Calculated properties

Formula, Space group, System, Functional, Remark, Result, observed
L12 PtNi3, Pm-3m, "(110) biaxial strain, ε = +2%", PBEsol+DMFT, -, max. long-lived d moment (PM state) 0.355 μB; maximum equal-time d-shell moment 1.063 μB; quasiparticle mass renormalization 2.103, -
InGaPSb, P2221, -, r2SCAN, -, cell volume per atom 27.2 Å³ per atom, -
NaBC, P6_3/mmc, -, TM, -, theoretical energy band gap 0.88 eV, -
Cd3SSe2, I-4m2, -, HSE06, -, cell volume per atom 27.8 Å³ per atom, -
CdMn2ZrO6, R3, -, r2SCAN, -, cell volume per atom 11.4 Å³ per atom, -
RuPtO4, Cmmm, -, HSE06, "doubtful: the cells may be in different spin or electronic states, so their differences needn't come from the stated change", density of electronic states g(E) within roughly 0.4 eV on either side of the Fermi level 0.234 states/eV per atom, -
Zr3Ti3Te4, Amm2, -, r2SCAN+D3(BJ), -, avg. distance from Ti to its 10 NNs 3.073 angstrom, -
Ga4PAs2Sb, I-4, -1% uniaxial deformation along [110], GFN1-xTB (tight binding), without LO-TO splitting, top zone-centre optical mode 297 cm-1, -
W2RuN, P-6m2, -, PBEsol, -, density of electronic states g(E) within roughly 0.2 eV on either side of the Fermi level 0.507 states/eV per atom; mean Fermi velocity ⟨vF⟩ 4.037 10⁵ m/s; Hill-averaged shear modulus GH 170.2 GPa; VRH-averaged elastic modulus E 440.8 GPa; C11 544.7 GPa; C12 261.4 GPa, -
CrGaV2O8, C2/m, -, r2SCAN, -, formation energy -2.42 eV atom⁻¹, -
RhNiSi4, R-3m, -, PBEsol, -, frequency of the lowest Γ-point optical mode (negative values denote imaginary frequencies) 83.39 cm-1; ab-plane electron-phonon resistivity at 300 K 13.02 μΩ·cm; c-axis resistivity due to electron-phonon scattering at 300 K 15.55 μΩ·cm; EPC constant λ 0.313; mean free path le of conduction electrons at 300 K 13.38 nm, -
MgSc2Ta, Cmmm, -, PET-MAD-S 1.6 (machine-learned potential), -, cell volume per atom 22.0 Å³ per atom, -
Pd3FeCu2, P4/mmm, -, HSE06, -, frequency of the lowest Γ-point optical mode (negative values denote imaginary frequencies) 99.83 cm-1, -
PtRhCu2, Fm-3m, -, r2SCAN, -, formation energy 0.00 eV atom⁻¹, -
Sr3CaTa2O9, P-3m1, -, OFR2, -, orientationally averaged effective hole mass (harmonic average) 1.381 m0, -
rutile tin(IV) oxide, P4_2/mnm, "(100) biaxial strain, ε = -0.75%", QSGW, -, theoretical lowest direct band-gap energy E_dir 4.044 eV, "unstrained SnO2 (P42/mnm): band gap = 3.6 eV (300 K, optical)"
Ba2Ca4P2SbAs, I4mm, -, SCAN, -, theoretical energy band gap 2.00 eV, -
Li3Tl, Fm-3m, at 3 GPa, HSEsol, -, density of electronic states g(E) within roughly 0.2 eV on either side of the Fermi level 0.310 states/eV per atom; mean Fermi velocity ⟨vF⟩ 10.42 10⁵ m/s, -
Zr3Si4C7, R3m, -, HSE06, -, theoretical energy band gap 1.40 eV, -
La2Ag2Al, Immm, -, PBEsol, -, density of electronic states g(E) within roughly 0.2 eV on either side of the Fermi level 1.035 states/eV per atom; Hill-averaged shear modulus GH 16.08 GPa; VRH-averaged elastic modulus E 44.65 GPa; isotropic Poisson ratio (VRH) 0.389; polycrystalline P-wave velocity 3.539 km/s; polycrystalline transverse sound velocity 1.511 km/s, -
infinite-layer LaNiO2, -, "(100)-plane biaxial strain: -3%, cell clamped out of plane", PBEsol, -, density of electronic states g(E) within roughly 0.2 eV on either side of the Fermi level 0.312 states/eV per atom; mean Fermi velocity ⟨vF⟩ 4.986 10⁵ m/s; highest spin moment of any atom 0.000 μB; strain energy per atom 29.52 meV/atom; mean in-plane stress σ∥ (positive = tensile) -13.60 GPa, -
Rb3ScAl2Sb3H3, R3, -, r2SCAN+D3(BJ)-ATM, -, formation energy -0.50 eV atom⁻¹, -
Mg2Cd2BeSe5, Imm2, -, r2SCAN, -, frequency of the lowest Γ-point optical mode (negative values denote imaginary frequencies) 38.81 cm-1; one-third of the trace of the high-frequency dielectric tensor 5.337; direction-averaged n(0) 2.310, -
lead hexafluorozirconate (PbZrF6), Fm-3m, -, TASK, -, orientationally averaged effective hole mass (harmonic average) 0.715 m0, -